First-principles data

r2SCAN+rVV10 predicts that tetragonal (P42/nmc) HfO2 with Sm on 18.8% of the cation sites and compensating vacancies on 4.69% of the O sites (stress-free, one quasi-random Hf26Sm6O61 cell) (remark: the tetragonal cell is distorted, and is tetragonal only on average; nearer to cubic than to tetragonal) has a Bader charge of Sm (average) of 2.22 e, a Bader charge of Hf (average) of 2.73 e and a Bader charge of O (average) of -1.38 e.
r2SCAN+rVV10 with PBEsol's Born charges and ε∞ predicts that anatase TiO2 ((001) film clamped to the lattice of CaRuO3, space group I41/amd, the ideal anatase cell's axes a ≤ b, single domain at 0 K and fixed strain) (remark: this method missed its lab check) has an effective dielectric constant perpendicular to the film plane over a ±1 MV/cm field range of 27.2, an out-of-plane ΔP at 1 MV/cm of 2.32 μC cm⁻² and a stored energy density U (E = 1 MV/cm, out of plane) of 1.16 J/cm³.
transition-state theory on rev-vdW-DF2//r2SCAN+rVV10 (no better than guessing on published processes) predicts that the initial uptake of diethylzinc with no inhibitor on clean Mo(110) vs. amorphous Al2O3 with 7.2 OH/nm² (precursor at 10 Pa) (remark: this method missed its lab check on sticking probabilities; first steps on ideal surfaces, not a film's selectivity; one patch of a glass that a learned potential made; the slab has a lower form; this approach missed its lab check on selectivity; uptake on Mo(110) may be too high) has a log10 of the Mo(110)/Al2O3 uptake rate ratio at 150 °C of 0.5, a log10 of the Mo(110)/Al2O3 uptake rate ratio at 250 °C of 1.3 and a log10 of the Mo(110)/Al2O3 uptake rate ratio at 350 °C of 1.9.
RPBE//rev-vdW-DF2 gives an adlayer of CH3 on Si-terminated tetragonal WSi2(112) (1.24 nm² cell) (remark: not checked against measurements; the surface itself rearranges) an integral adsorption energy per adsorbate at 6.4 nm⁻² (negative if bound) of -2.00 eV, an integral adsorption energy per adsorbate at 8.0 nm⁻² (negative if bound) of -1.74 eV and an integral adsorption energy per adsorbate at 9.6 nm⁻² (negative if bound) of -1.49 eV.
ωB97M-V/SMD//B3LYP-D4 gives aqueous-phase Si–N bond breaking by H3PO4 in silicon nitride modeled by the Si(NH2)3-NHSi(NH2)3 cluster (3 further explicit waters, etchant at 1 mol/L, associative path) (remark: this method missed its lab check; probably overstates the barrier, as another protonated group would leave first; ωB97M-V's Si-N barriers are far below those from measured etch rates) a Gibbs free energy barrier at 25 °C (largest rise from the reactants or any preceding minimum) of 36.7 kJ mol⁻¹ and a base-10 logarithm of the per-bond Eyring rate in s⁻¹ at 25 °C and an etchant concentration of 1 mol L⁻¹ of 6.4.
r2SCAN+rVV10 gives the reaction [C6H5N]H* + AlMe2(OiPr) → [C6H5N]AlMe(OiPr)* + CH4 (AlMe2(OiPr) = isopropoxodimethylaluminium) at a full inhibitor layer of aniline (bound by aniline + OH* → C6H6N* + H2O; 4.5 per nm²), less one molecule per cell, on non-crystalline Al2O3 with 7.2 surface OH groups per square nanometer (1.11 nm² cell) (remark: one patch of a glass that a learned potential made; the slab has a lower form) a H–C distance between the reacting atoms in the transition state of 1.47 Å, an Al–N distance between the reacting atoms in the transition state of 1.95 Å, a N–H distance between the reacting atoms in the transition state of 1.30 Å and an Al–C distance between the reacting atoms in the transition state of 2.12 Å.
ωB97X-D3(BJ) gives gaseous WHF3⁻ (doublet, anion of: trifluorohydridotungsten) (remark: a ground state's spin is unsure) a stockholder (Hirshfeld) charge on W of 0.08 e, a stockholder (Hirshfeld) charge on H of -0.22 e, a minimum Hirshfeld atomic charge q(F) of -0.36 e, a max. Hirshfeld charge on one F atom of -0.25 e, a Hirshfeld ρs(W) of 0.92 and a Hirshfeld ρs(H) of 0.02.
r2SCAN on HSE06 geometries gives P on Ge's site next to a vacancy of Si in zinc-blende SiGe (F-43m) (an ordered alloy, charge 0, spin 1/2, about Cs symmetry) a sum of Ge atomic spin populations of 0.68 electrons, a sum of P atomic spin populations of 0.01 electrons and a sum of Si atomic spin populations of 0.31 electrons.
DFT (PBEsol) predicts that Hf0.5Zr0.5O2:Cr (Pca2₁, 6.25% cation-site substitution, 1.56% of O sites vacant for charge balance) (stress-free, one quasi-random Hf15Zr15Cr2O63 cell, uniform polarization reversal through the tetragonal structure) (remark: not checked against measurements; the tetragonal structure is distorted) has a relative energy of the reversed state (initial state = 0, dopants not redistributed) of 28.0 meV per formula unit and a Ps = ΔP/2 along the c axis of 48.6 μC cm⁻².
RPBE on rescaled PBEsol geometries predicts that the (3 1 0) face of cubic tungsten (W) (Im-3m) (unreconstructed, vicinal to (110)) (remark: not checked against measurements) has an E_vac − EF of 3.94 eV. In experiments on it, the work function is 4.6 eV ((310) face, bias-dependent single-photon photoemission onset).
LAK on r2SCAN geometries predicts that Si (Fd-3m) with B on 1.56% of the Si sites (7.7×10²⁰ cm⁻³) (periodic array of neutral dopants, at the undoped r2SCAN lattice, no spin-orbit coupling) (remark: not checked against measurements) has an impurity scattering potential for holes (rms matrix element times cell volume) at q = 0.58 Å⁻¹ and 0.29 eV from the valence band edge of 31 eV Å³.
harmonic transition-state theory on rev-vdW-DF2 gives the reaction Mo(N(CH3)2)3(NH)* + H* → Mo(N(CH3)2)2(NH)* + HN(CH3)2* on Mo/N-terminated β-Mo2N(001) (remark: this method missed its lab check on barriers; the saddle is only one stage's, and another may be higher; DFT didn't follow the whole path) a log₁₀(k1/s⁻¹), forward step, per site with θ = 1 for each adsorbed reactant, T = 200 °C of -2.7, a log₁₀(k1/s⁻¹), forward step, per site with θ = 1 for each adsorbed reactant, T = 300 °C of -0.1, a log₁₀(k1/s⁻¹), forward step, per site with θ = 1 for each adsorbed reactant, T = 400 °C of 1.7 and a log₁₀(k_−1/s⁻¹), reverse step, per site with θ = 1 for each reacting adsorbate, T = 300 °C of 3.3.
PBE0-D3(BJ)//ωB97X-D3(BJ) predicts that the Cl⁻ + Ge(OH)3⁺ ion-pair channel of gas-phase GeCl(OH)3 under electron impact (remark: not checked against measurements) has a 0 K thermochemical limit for the reaction of 8.25 eV.
HSE06 ΔSCF on r2SCAN+rVV10 geometries predicts that an N atom (bonded to 2 C) of gaseous N-methylmethanimine (MeNCH2) (isolated molecule) has a N 1s XPS binding energy on the vacuum scale with single-line experimental calibration of 405.20 eV and a N 1s CLS relative to N coordinated to 3 H in an isolated NH3 molecule of -0.32 eV.
binary-encounter-Bethe (BEB) theory on Hartree-Fock orbitals with an ωB97M-V threshold gives gaseous InMe2(acac) (name: (acetylacetonato)dimethylindium) (remark: not checked against measurements) a peak value of the total electron ionisation cross-section Q_ion of 23.4 Å² and an electron energy at the peak of the ionisation cross section of 81 eV.
LDA on r2SCAN+rVV10 geometries predicts that Al in place of Zr paired with a vacancy of O at the 180° domain wall on (100) in polar orthorhombic (Pca21) ZrO2 (with the tetragonal pattern reversed and the polar layers in register, charge +1, defect at (0, 0, 0) and (0.25, -0.25, -0.25) of the non-polar parent's cell, 3-fold O site, one defect per 51 Å² of wall) (remark: not checked against measurements; the defect partly reverses its neighbours; the defect changes its form as the wall passes; uncorrected for its images' field, which can attract the wall) has an absolute energy difference between the two domains of 0.288 eV.
r2SCAN+rVV10 gives MoO2Cl2 adsorbed on a full inhibitor layer of bis(dimethylamino)dimethylsilane (bound by SiMe2(NMe2)2 + 2 H* → SiC4H13N* + C2H7N; 2.0 per nm²) on amorphous WO3 with 4.1 OH/nm² (model of the native oxide on W) (1.46 nm² cell) (remark: not checked against measurements; one patch of a glass that a learned potential made; other bonds change too) a molecular adsorption energy (negative if bound) of -0.88 eV.
rev-vdW-DF2 gives the CCCH2CH2CCCHCH ring adsorbed on Ru(0001) a minimum adsorbate–surface C–Ru distance of 1.99 Å and a r_max(C–C), adsorbate-internal bonds of 1.55 Å.
r2SCAN on r2SCAN+rVV10 geometries gives a surface Ni atom (bonded to H, 6 Al and 4 Ni, and to Ge of the adsorbate; level with the adsorbate-free surface's top heavy atom; one of 2 alike) beside reacted GeH4 (split into GeH3 (on Ni) and H (on Ni)) on clean NiAl(110) (coverage 1.08 per nm²) (remark: other products may be lower) a Bader charge on Ni in the ground state of -1.30 e, a Bader charge of Ni with the core hole (hole charge included) of -0.55 e and an initial-state Ni 2p3/2 CLS range over like atoms (max − min) of 0.13 eV.
scalar-relativistic r2SCAN predicts that the isolated neutral N–Xe diatomic system (lowest electronic state found, the interaction energy over the bare nuclei's repulsion) (remark: not checked against measurements) has a screening function Φ(R = 1.8 Å) of 0.000875, a screening function Φ(R = 2 Å) of 0.000746, a screening function Φ(R = 2.2 Å) of 0.000542, a screening function Φ(R = 2.4 Å) of 0.000320, a screening function Φ(R = 2.6 Å) of 0.000180 and a screening function Φ(R = 2.8 Å) of 9.43e-05.
transition-state theory on r2SCAN+rVV10 predicts that the reaction [C2H3O2]* + Mo(MeCp)(CO)2(NO) → [C2H3O2]Mo(MeCp)(CO)(NO)* + CO (Mo(MeCp)(CO)2(NO) = dicarbonyl(methylcyclopentadienyl)(nitrosyl)molybdenum) at a full inhibitor layer of acetic acid (bound by AcOH + NH2* → C2H3O2* + NH3; 4.3 per nm²), less one molecule per cell, on a-Si3N4 with 4.3 NH2/nm² and 4.3 NH/nm² (1.16 nm² cell, gas at 10 Pa) (remark: not checked against measurements; its edge-sharing tetrahedra may be unusually reactive; one patch of a glass that a learned potential made; the slab has a lower form; with estimated vibrations) has a lg(k_des/s⁻¹) for gaseous product desorption, T = 250 °C of 11.8 and a log10 of the reaction probability per impingement at T = 250 °C of -13.5.
DFT (PBEsol) predicts that zinc blende AlN with Ge on 6.25% of the cation sites and compensating vacancies on 2.08% of the cation sites (stress-free, one quasi-random Al44Ge3N48 cell) (remark: not checked against measurements) has an a of 4.383 Å.
r2SCAN with semicore states predicts that an O atom (bonded to 2 In and 1 Ga at 1.85 to 2.20 Å) in amorphous oxide with a metal composition of In:Ga:Zn = 1:1:2 (defect-free, quenched sample 4) (remark: such values missed their lab check; a learned potential made the glass) has a C_Q(¹⁷O) of 5.03 MHz.
CCSD(T)//ωB97X-D3(BJ) predicts that F atom loss from gaseous CF2I to form CFI (remark: not checked against measurements) has a bond strength (BDE, 0 K) of 4.05 eV.
DFT (PBEsol) gives a substrate-free layer, 0.8 nm thick, parallel to the (110) plane of cubic cobalt aluminide (CoAl) (Pm-3m) (4 atomic layers, 300 K, current along [001], by projection on atomic spheres) a fraction of the ballistic conductance carried by layer 1 from the top (Al/Co) of 31.5 % and a fraction of the ballistic conductance carried by layer 2 from the top (Al/Co) of 18.5 %.
DFT (PBEsol) predicts that a TiO2/ZrO2 superlattice (rutile phase, (110) stacking) (2 and 2 cation planes in turn, stress-free, space group P-1, the ideal rutile cell's axes a ≤ b) (remark: the same calculation in PBEsol on the r2SCAN+rVV10 structure missed its lab check) has an optical dielectric constant along the a axis of 5.51, an ε^∞_bb of 5.48 and a high-frequency relative permittivity parallel to the c axis of 6.42.
scalar-relativistic r2SCAN predicts that the isolated neutral Rb–Tc diatomic system (lowest electronic state found, spin-unrestricted) has a ⟨S²⟩ at 0.8 Å of 0.00, a ⟨S²⟩ at 0.9 Å of 0.00, a ⟨S²⟩ at 1 Å of 0.00, a ⟨S²⟩ at 1.1 Å of 2.01, a ⟨S²⟩ at 1.2 Å of 2.01 and a ⟨S²⟩ at 1.3 Å of 2.01.
harmonic transition-state theory on optB88-vdW//rev-vdW-DF2 predicts that CHCH2CHC(a) → CCH2CHC(a) + H(a) on the Rh(211) facet (remark: the same calculation in rev-vdW-DF2 missed its lab check on barriers) has a base-10 logarithm of the forward reaction rate constant in s⁻¹ at 200 °C of 8.0, a base-10 logarithm of the forward reaction rate constant in s⁻¹ at 300 °C of 9.0, a base-10 logarithm of the forward reaction rate constant in s⁻¹ at 400 °C of 9.6 and a log₁₀(k_−1/s⁻¹), reverse step, per site with θ = 1 for each reacting adsorbate, T = 300 °C of 5.4.
B2GP-PLYP-D3(BJ)//ωB97X-D3(BJ) gives the gas-phase dissociative electron attachment e⁻ + Si(allyl)F3 → SiF3⁻ + allyl (remark: not checked against measurements) a 0 K thermochemical limit for the reaction of 1.26 eV.
r2SCAN+rVV10 on rescaled rev-vdW-DF2 geometries gives one boron atom incorporated substitutionally on the silicon sublattice of TiSi2 (C54 phase) 0.5 Å below the Si/Ti-terminated (131) surface (axes a < b < c) (remark: the same calculation in rev-vdW-DF2 missed its lab check on pure metals; a host atom moved far off its site) a substitution energy of B for Si (B referenced to gas-phase BH3 minus 3/2 H2, Si to solid Si) of -0.27 eV and an energy of segregation from the corresponding site 4.6 Å deep to this site (negative if favorable) of -0.98 eV.
DFT (r2SCAN) gives polar orthorhombic (Pca21) HfO2 with Gd on 6.25% of the cation sites and compensating vacancies on 1.56% of the O sites ((111) film at 0% biaxial strain, one quasi-random Hf30Gd2O63 cell, single domain, axis 1 the long one and 3 along the polarization as counted from fluorite) (remark: not checked against measurements) a piezoelectric coefficient e33 of -1.23 C/m2, a piezoelectric coefficient e31 of -1.65 C/m2, a piezoelectric coefficient e32 of -1.42 C/m2, a piezoelectric coefficient e15 of -0.27 C/m2 and a piezoelectric coefficient e24 of 0.60 C/m2.
scalar-relativistic ωB97M-V gives the isolated neutral Mg–Hg diatomic system (lowest electronic state found, relative to the separate atoms) (remark: not checked against measurements) an interaction potential at an internuclear distance of 1.2 Å of 54.37 eV, an interaction potential at an internuclear distance of 1.3 Å of 36.62 eV, an interaction potential at an internuclear distance of 1.4 Å of 25.01 eV, an interaction potential at an internuclear distance of 1.5 Å of 17.34 eV, an interaction potential at an internuclear distance of 1.6 Å of 12.17 eV and an interaction potential at an internuclear distance of 1.8 Å of 6.132 eV.